{"compound": "Bi3La6PSe2", "space_group": "No. 12", "method": "HSE12", "volume [Å³ per atom]": 32.0}
{"compound": "ScNi2", "space_group": "Fd-3m", "system": "at 10 GPa", "method": "LDA", "volume [Å³ per atom]": 12.1, "lab value": "ScNi2 (Fd-3m) at ambient pressure: volume = 13.84 Å³/atom (diffraction)"}
{"compound": "cesium lithium cadmium selenide (CsLiCdSe2)", "space_group": "No. 13", "method": "r²SCAN", "volume [Å³ per atom]": 29.0}
{"compound": "Al2GeO2", "space_group": "I4/mmm", "method": "r²SCAN", "volume [Å³ per atom]": 13.4}
{"compound": "AsGa4In3P6", "space_group": "No. 8", "system": "-1.5% (100) biaxial strain", "method": "GGA-PBEsol", "volume [Å³ per atom]": 22.2}
{"compound": "MoRu2Ni", "space_group": "P4/mmm", "method": "LAK", "volume [Å³ per atom]": 13.8}
{"compound": "yttrium rhodium phosphide (YRh2P2)", "space_group": "No. 129", "system": "under uniaxial strain of -2% in the [001] direction", "method": "PET-OMat-S (machine-learned potential)", "volume [Å³ per atom]": 16.0}
{"compound": "mercury zinc sulfide (HgZnS2)", "space_group": "No. 186", "method": "PET-OMat-S (machine-learned potential)", "volume [Å³ per atom]": 23.4}
{"compound": "cooperite (PtS)", "system": "-0.75% (001) biaxial strain", "method": "rSCAN", "volume [Å³ per atom]": 18.5, "lab value": "unstrained PtS (P42/mmc): volume = 18.36 Å³/atom (diffraction)"}
{"compound": "lead sulfide (PbS)", "space_group": "No. 63", "method": "rev-vdW-DF2", "volume [Å³ per atom]": 26.0, "lab value": "PbS (Fm-3m): volume = 26.15 Å³/atom (diffraction)"}
{"compound": "beta-Mg2Si", "system": "under uniaxial strain of +0.8% in the [111] direction", "method": "optB88-vdW", "volume [Å³ per atom]": 21.4, "lab value": "unstrained Mg2Si (Fm-3m): volume = 21.34 Å³/atom (diffraction)"}
{"compound": "wurtzite MgTe", "space_group": "P63mc", "method": "r²SCAN", "volume [Å³ per atom]": 33.7, "lab value": "volume = 32.42 Å³/atom (diffraction)"}
{"compound": "Co4MoRhRuTa", "space_group": "No. 38", "method": "HSE", "volume [Å³ per atom]": 12.2}
{"compound": "O6PPdSr", "space_group": "No. 149", "method": "r²SCAN", "volume [Å³ per atom]": 12.4}
{"compound": "Cu2ZnGa2S5", "space_group": "Cm", "method": "GGA-PBEsol", "volume [Å³ per atom]": 18.5}
{"compound": "Mo4W5 intermetallic", "space_group": "No. 12", "method": "PET-OMat-S (machine-learned potential)", "volume [Å³ per atom]": 16.0}